PET-OMAD-S (machine-learned potential) gives K2MoO4 (space group C2/m) a V/N of 18.0 Å³/atom. Experiment gives it a volume of 18.21 Å³/atom (diffraction). DFT-PBEsol predicts that Cu2TlTe2 (space group I4/mmm) has a V/N of 23.5 Å³/atom.